First-principles data

DFT-r2SCAN run on cesium gold oxide CsAuO (#63) finished: electron band mass = 0.92 m₀
MACE-MPA-0 (machine-learned potential) run on ordered BaSn0.5Ge0.5O3 (#123), (1+1) SL finished: formation energy = -2.26 eV per atom
MACE-MPA-0 (machine-learned potential) run on La3Sc intermetallic (#44) finished: formation energy = 0.06 eV per atom
PBE0@PBE run on ZrSnS3Te (P1), 1 + 1 superlattice finished: computed electronic band gap = 2.35 eV
r2SCAN+rVV10 run on ordered GeSSe0.75Te0.25 (#156) finished: electronic density of states near the Fermi level (within about 0.4 eV) = 0.255 states/eV per atom
DFT-r2SCAN run on HfSn3Se4S4 (#160), (1+1) SL finished: volume = 25.3 Å³/atom
PBE+D3(BJ) run on BiSbTe3, sheet, two layers, turned 180°, Te over Sb finished: IP = 4.81 eV
PBE+D3(BJ) run on SnS2 (tin disulfide), 2D form, 180°-twisted bilayer, S-on-S stacking finished: bilayer E_bind per unit area = 0.183 J m-2
DFT-PBEsol run on TaNbCN (#6) finished: electronic density of states near the Fermi level (within about 0.4 eV) = 0.507 states/eV per atom
PBE+D3(BJ) run on orthorhombic silicon disulfide finished: volume = 23.8 Å³/atom [experiment: volume 24.96 Å³/atom (diffraction)]
revTPSS run on cesium calcium yttrium telluride CsCaYTe3 (#63) (remark: doubtful: it includes the strain energy of another functional's geometry) finished: formation energy = -1.41 eV per atom
DFT-PBEsol run on magnesium copper tin antimonide Mg2Cu2SnSb (#31), (2+2) SL finished: volume = 19.4 Å³/atom